Formula, Symmetry, System, Theory, Remark, Result, experiment
Sc2Ni8ZnAu, P-4m2, -, DFT (r2SCAN), -, formation enthalpy -0.4 eV atom⁻¹, -
zinc-blende tantalum(III) nitride, -, -, DFT-LDA, -, DOS within ~0.2 eV of EF 0.640 states/eV per atom; average electron speed at the Fermi level 4.105 10⁵ m/s; E − E(WC-type) 570.3 meV atom⁻¹, -
InKO₂, "R-3m, #166", -, optPBE-vdW, -, volume per atom 18 Å³/atom, -
C₂FeV₂, "Cmc2₁, #36", -, DFT (r2SCAN), -, DOS within ~0.2 eV of EF 0.595 states/eV per atom; spin polarisation near the Fermi level -12.86 %; highest spin moment of any atom 2.108 Bohr magnetons, -
C₆F₈O₄, "P-1, #2", at 1.5 gigapascals, r²SCAN+D3(BJ), -, volume per atom 11 Å³/atom, -
Al₄CuRu₃, "Pmmm, #47", -, PET-OMat-S (machine-learned potential), -, lowest optical phonon frequency at Γ (imaginary shown as negative) 117.6 1/cm, -
Cs4KCuO2Se, P4/mmm, -, SCAN+rVV10, -, volume per atom 34 Å³/atom, -
Mg₃SSe₂TeZn, "Amm2, #38", with the lattice vectors of Cd₃ZnSTeSe₂, vdW-DF2, -, K0 25 GPa, -
CsAg2OCl, P4/mmm, -, DFT (PBEsol), -, formation enthalpy -0.6 eV atom⁻¹, -
NbPdSi, "Imma, #74", -, DFT (r2SCAN), -, DOS within ~0.2 eV of EF 0.546 states/eV per atom, -
Ca2ZnAsSb, Cmc21, -, DFT (PBEsol), doubtful: the gap is so narrow that the bands may be inverted, orientationally averaged effective hole mass (harmonic average) 0.193 m_0, -
alpha-perfluoromethane, -, -, r²SCAN+D3(BJ), -, electron band mass 0.67 m_0, -
Cs2Ba2AsSb, P4mm, -, hybrid DFT (HSE06), -, electron band mass 0.28 m_0, -
Ag₃Hf₄Ru, "P4/mmm, #123", -, DFT (PBEsol), -, DOS within ~0.2 eV of EF 0.900 states/eV per atom; Hill-averaged shear modulus GH 29.87 GPa; modulus of elasticity (Hill average) 83.80 GPa; elastic stiffness constant C11 170.8 GPa; elastic stiffness constant C12 120.7 GPa; elastic stiffness constant C13 139.0 GPa, -
InSbS3, P3m1, -, RPA@r²SCAN, -, formation enthalpy -0.5 eV atom⁻¹, -
S₄Se₂VZr₂, "P3m1, #156", at 6 gigapascals, rev-vdW-DF2, -, volume per atom 19 Å³/atom, -
InNZr₂, "P6₃/mmc, #194", strained +4.5% in shear between [0001] and [1-100], hybrid DFT (HSE06), -, DOS within ~0.2 eV of EF 0.337 states/eV per atom; strain-induced change in total energy 10.42 meV atom⁻¹; stress in shear 4.249 GPa, -
CsF₆InZn, "P312, #149", -, DFT (PBEsol), -, lowest optical phonon frequency at Γ (imaginary shown as negative) 57.24 1/cm, -
Cr3Ni, Pm-3n, "+1% biaxial strain in the (001) plane, other dimensions held", DFT (PBEsol), -, power reflection coefficient at 589 nm 71.06 %; index of refraction at 589 nm 3.317; imaginary part of the refractive index at 589 nm 5.216; index of refraction at 193 nm 1.008; imaginary part of the refractive index at 193 nm 2.221, -
C₅H₅NTe₃, "P-1, #2", -, DFT-LDA, doubtful: the gap is so narrow that the bands may be inverted, electron band mass 0.96 m_0, -
Cu₂Ni₆Zn, "Fmmm, #69", -, r²SCAN+rVV10, -, DOS within ~0.2 eV of EF 1.007 states/eV per atom; spin polarisation near the Fermi level -66.91 %; highest spin moment of any atom 0.597 Bohr magnetons, -
Ag₂AuPt, "R-3m, #166", +2.4% [0001] uniaxial strain, DFT (r2SCAN), -, volume per atom 17 Å³/atom, -
Cu₆TiY, "Pmm2, #25", -, mBEEF, -, DOS within ~0.2 eV of EF 0.598 states/eV per atom, -
F₄Tl₂Zn, "I4/mmm, #139", -, DFT-LDA, -, volume per atom 16 Å³/atom, -
Hf₃SiSn, "Cmmm, #65", -, DFT (r2SCAN), doubtful, DOS within ~0.2 eV of EF 0.627 states/eV per atom, -
Pt₂Si₃, "P6₃/mmc, #194", (10-10) plane strained biaxially by +3%, PBEsol+SOC, -, calculated bandgap 0.0 eV, -
Cu₄ZnZr, "F-43m, #216", -, DFT (PBEsol), -, lowest optical phonon frequency at Γ (imaginary shown as negative) 99.40 1/cm, -
Pt₂S₂Se₄Zr, "P3m1, #156", -, vdW-DF2, -, volume per atom 25 Å³/atom, -
carbon diselenide, "P4₂/mnm, #136", initialized in the P41212 phase, HISS+SOC, doubtful: it includes the strain energy of another functional's geometry, ΔE (vs. P42/mnm phase) -3.75 meV atom⁻¹, -
Mn2Pd3Ni, C2/m, -2.4% uniaxial strain along [010], AM05, -, net magnetic moment μ 1.5 μB per atom, -
Pb₄Se₃Te₂Zn, "R-3m, #166", -, hybrid DFT (HSE06), -, calculated bandgap 0.6 eV, -
strontium titanium trioxide, "R-3c, #167", -, LAK, -, volume per atom 12 Å³/atom, SrTiO3 (Pm-3m): volume 11.91 Å³/atom (diffraction)